DFT results

Q: What does PBEsol give for a (010) film of TiAl2 (about 12 Å thick, with Ni for the outermost Al)?
A: The WF is 3.78 eV.

Task: estimate the r2SCAN+D4 result for CaAl4O7 (C2/c).
Answer: volume per atom 12.3 A^3/atom
In experiments on CaAl4O7 (C2/c), the volume is 12.32 Å³/atom (diffraction).

Q: What does LDA give for the (11-20) facet of Al1 N2 Sc1 (No. 156) (10.0 Å film)?
A: The valence band maximum below the vacuum level is 4.40 eV.

Q: What does EAM (force field) give for the (11-20) surface of CoAg (R-3m) (6.8 Å film)?
A: The surface energy per unit area is 1.33 J/m^2.

Q: What does PBE give for Br1 Mg2 P1 (No. 8) (under -3% of biaxial strain in the (11-20) plane (on the ordered crystal's own axes))?
A: The unit-cell parameter a is 7.197 Å, the b-axis length is 4.373 Å and the lattice constant c is 7.330 Å.

Task: estimate the RPBE result for a substitutional silver dopant (Ag(Pd)) in palladium (No. 225) (1 in 27) (remark: doubtful).
Answer: N(E) within ~0.4 eV of EF 1.557 states/eV per atom

Task: estimate the AM05 result for a neutral missing germanium atom (v(Ge)) in A15 Mo3Ge (No. 223) (32-atom cell, Mo-rich) (remark: doubtful: it includes the strain energy of another functional's geometry).
Answer: formation enthalpy 2.27 eV

Q: What does PBEsol give for C2 La1 Ru3 (No. 191)?
A: The N(E) within ~0.4 eV of EF is 0.419 states/eV per atom.